{"formula": "HfTe₃", "sg": "P2₁/m", "measured": "a = 5.88, b = 3.9, c = 10.063 Å (monoclinic ZrSe3-type, 295 K, powder XRD, on the paper's own axes)", "xc": "r²SCAN+D3(BJ)", "volumetric mass density [g/cm3]": 7.996, "mean nearest-neighbor separation [Å]": 2.870, "unit cell dimension a [Å]": 5.907, "unit-cell edge length b [Å]": 3.926, "c-axis lattice parameter [Å]": 10.15, "β (conventional cell) [degrees]": 97.83}
{"formula": "HfPd2Al", "sg": "P63/mmc", "xc": "LAK", "volume per atom [A^3/atom]": 17}
{"formula": "Mg2ScAu", "sg": "P4mm", "xc": "DFT (r2SCAN)", "volumetric mass density [g/cm3]": 5.889, "mean nearest-neighbor separation [Å]": 2.914, "unit cell dimension a [Å]": 3.446, "c-axis lattice parameter [Å]": 6.900, "average distance from the Au site to its 8 nearest neighbors [Å]": 2.882}
{"formula": "BiLaNa₂S₂Se₂", "sg": "P2/m", "xc": "SOGGA", "remark": "doubtful: it includes the strain energy of another functional's geometry", "formation enthalpy [eV atom⁻¹]": -1.2}
{"formula": "AsBe₂Li₂P", "sg": "P6̄m2", "xc": "PET-OMat-S (machine-learned potential)", "formation enthalpy [eV atom⁻¹]": -0.5}
{"formula": "Cu₃Mg₂Ni", "sg": "R3̄m", "xc": "DFT (PBEsol)", "density of states within about 0.2 eV of the Fermi energy [states/eV per atom]": 0.355, "shear modulus (VRH average) [GPa]": 52.99, "modulus of elasticity (Hill average) [GPa]": 137.6, "elastic stiffness coefficient c11 [GPa]": 190.3, "elastic stiffness coefficient c12 [GPa]": 78.76, "elastic stiffness coefficient c13 [GPa]": 71.01}
{"formula": "SrPbSn2O6", "sg": "R3", "case": "+1.6% uniaxial strain along [0001]", "xc": "DD-r²SCANH+SOC", "calculated Eg^dir [eV]": 4.670}
{"formula": "Al₄Ir₅Mo₂Ru", "sg": "I4/mmm", "case": "-0.8% uniaxial strain along [100]", "xc": "DFT (LDA)", "density of states within about 0.4 eV of the Fermi energy [states/eV per atom]": 0.330}